VSSe [P63mc], sheet, 4 layers / PBE+D3(BJ) / cleaving energy 0.60 J/m2
zinc-blende InAs [F-43m] / PET-OMAD-S (machine-learned potential) / mean atomic volume 28.3 Å³/atom; vs measured: volume = 27.79 Å³/atom (diffraction)
Y6Sc4InGaN12 [C2/m] / DFT (PBEsol) (remark: doubtful: the cell and its end members may not have kept one structure) / energy of mixing ΔE_mix (reference states: Y3Sc2InN6 and Y3Sc2GaN6, both in space group P2/m) 0.578 meV atom⁻¹
orthorhombic Cd3SSe2 [Imm2, orthorhombic], (100) surface plane, 8.6 Å thick / Stillinger-Weber (force field) / surface formation energy 0.82 J/m2
K2AlF5 [P4/mmm] / DFT (PBEsol) / average high-frequency dielectric constant 1.872 / polarization-averaged long-wavelength refractive index 1.368 / linear birefringence (e-ray index minus o-ray index) 0.025
ilmenite-type sodium niobate, (10-11) surface plane, 4.5 Å thick / DFT (PBE) / electron affinity χ 2.58 eV
2H-silicon carbide [P6_3mc, hexagonal], (10-10) surface plane, hydrogen-terminated film, 13.3 Å thick / DFT (PBEsol) / electron affinity χ 2.48 eV
K2MgCl4 [I4/mmm], (100) surface, 9.8 Å film / HSE06@PBE / electron affinity χ 1.42 eV
β-stannous fluoride, (001) surface plane, 8.2 Å thick / DFT (PBEsol) / surface formation energy 0.08 J/m2
BiSb3Se2Te4, sheet / DFT (LDA) (remark: doubtful: it includes the strain energy of another functional's geometry) / ΔE_f -0.12 eV per atom
Ni3Ti-type HfPd3 / DFT (PBEsol) / D(E) averaged from about 0.4 eV below to about 0.4 eV above E_F 0.152 states/eV per atom
C15 NaPt2 [Fd-3m], neutral Na vacancy, 24-atom cell / DFT (PBE) (remark: doubtful) / D(E) averaged from about 0.4 eV below to about 0.4 eV above E_F 0.516 states/eV per atom